GaMg₆NaO₈ [P4/mmm, tetragonal] was studied in r2SCAN, where its bulk modulus equals 158 GPa.
ZnRuNb₆ [Pm3̄, cubic] was studied in r2SCAN, where its E_form equals -0.17 eV per atom.
Mo₇PdSe₁₆ [P1, triclinic] was studied in r2SCAN+rVV10, where its bulk modulus equals 46 GPa.
A (301) slab of W₄Ta₅ [I4/mmm, tetragonal] was studied in r2SCAN+rVV10, where its WF equals 4.93 eV.
Ba2HgI6 [P21/c] was studied in r2SCAN+rVV10, where its total magnetic moment per atom equals 0.00 μB per atom.
Within PBEsol, Cu₅Ni₄ [I4/mmm, tetragonal] is found to have a calculated density of 9.41 g/cm3, a decomposition energy (negative if stable) of 23 meV per atom and a N(EF) of 0.97 per eV per atom.
The (001) surface of TaNbW [Fmm2] was studied in r2SCAN (remark: on the Ta side of (001), with the saddle 0.49 eV below the gas), where its dissociative adsorption barrier of gas-phase H₂O (r2SCAN) equals 0.00 eV.
PbZr₂N [P6₃/mmc, hexagonal] was studied in r2SCAN, where its calculated density equals 9.36 g/cm3, its decomposition energy (negative if stable) equals 44 meV per atom, its cohesive energy of the solid equals 5.85 eV per atom and its N(EF) equals 0.46 per eV per atom.
A (221̄) slab of Sn₈Be₈SbAs₁₂P₃ [C2, monoclinic] was studied in r2SCAN, where its surface energy equals 0.83 J/m^2.
ilmenite-type ZnSnO3 [R-3] was studied in HSE06, where its computed Eg^dir equals 3.42 eV and its computed Eg^SOC equals 3.34 eV. Measurements on ZnSnO3 (R-3) find an optical gap of 3.7 eV (at an unstated temperature, by optical absorption) and a band gap of 3.7 eV (powder, optical absorption).
CdAu₅La [I4̄m2, tetragonal] was studied in r2SCAN, where its E_form equals -0.55 eV per atom.
Within PBEsol, Pd₁₃Rh₂ [P1̄, triclinic] is found to have a shear modulus μ of 65 GPa and a Young modulus of 178 GPa.